[HSE06] Y3Mn2In3 [P-62m]: net magnetization = 1.11 μB per atom
[optB88-vdW] Cr1 Pt5 [P4/mmm]: net magnetization = 0.12 μB per atom
[r²SCAN] Fe1 Ni6 W1 [P4/mmm], at a pressure of 2.5 GPa: net magnetization = 0.69 μB per atom
[rMS-RPBEl] Cu1 O6 Ta2 [Cmmm]: net magnetization = 0.11 μB per atom
[PBEsol] Co3 Ga6 Ni2 Rh1 [I4/mmm], in the RhCo3Ni2Al6 lattice (remark: doubtful): net magnetization = 0.10 μB per atom
[PBEsol+SOC] As1 S1 U1 [P4/nmm] (remark: doubtful): net magnetization = 0.51 μB per atom; vs measured: saturation moment per atom 0.39 μB (4.2 K, spontaneous moment from easy-axis magnetisation)
[PBEsol] L21 MnCo2Ge, (111)-plane biaxial strain: -2%: net magnetization = 1.25 μB per atom; vs measured: unstrained MnCo2Ge (Fm-3m): saturation moment per atom 1.27 μB (magnetisation measurement)
[PBEsol] Br4 Mn1 Rb2 [Fmmm], under uniaxial strain of -2% in the [001] direction: net magnetization = 0.00 μB per atom
[r²SCAN] Co2 Ir1 Pt2 [P4/n], in the IrCo2Ni2 lattice: net magnetization = 0.89 μB per atom
[HSE06] Co1 Rh1 Zr2 [R-3m]: net magnetization = 0.00 μB per atom
[r²SCAN] Al1 Cr1 [Pm-3m]: net magnetization = 0.00 μB per atom
[mBEEF] Li3 O4 U1 [P2/c]: net magnetization = 0.12 μB per atom
[HISS] Fe1 Ga2 Mn1 Pt4 [P4/mmm]: net magnetization = 1.02 μB per atom
[MS0] Co5 Mg1 V4 [P4/mmm]: net magnetization = 0.73 μB per atom
[GAM] C1 Cd1 Mn1 Ti2 [I4/mmm], in the Sc2MnCdC lattice: net magnetization = 0.00 μB per atom
[HSE06] Al2 Co4 Cr1 Ru1 [R-3m] (remark: doubtful: the cell isn't fully relaxed): net magnetization = 1.34 μB per atom
[LDA] In2CuVS4 [Amm2]: net magnetization = 0.22 μB per atom
[BEEF-vdW] Mn1 Ni6 Pd2 [C2/m]: net magnetization = 0.87 μB per atom
[PBEsol] wolframite NiWO4, at a pressure of 8 GPa: net magnetization = 0.33 μB per atom
[LDA] Fe6CdSi [R-3m]: net magnetization = 1.58 μB per atom
[rVV10] C14H24N2NiO15P4 [C2/c], at a pressure of 1 GPa: net magnetization = 0.03 μB per atom
[PBEsol] Ba1 Cr1 F6 [R-3m], magnetic moments reversed on every other (0001) plane: net magnetization = 0.00 μB per atom
[r²SCAN] Co3 Fe1 [P-6m2]: net magnetization = 1.98 μB per atom
[LDA] Re2 S1 Se1 Te2 [R3m] (remark: doubtful: it relaxed to a cell whose proportions differ from the given one's by over 8%): net magnetization = 0.00 μB per atom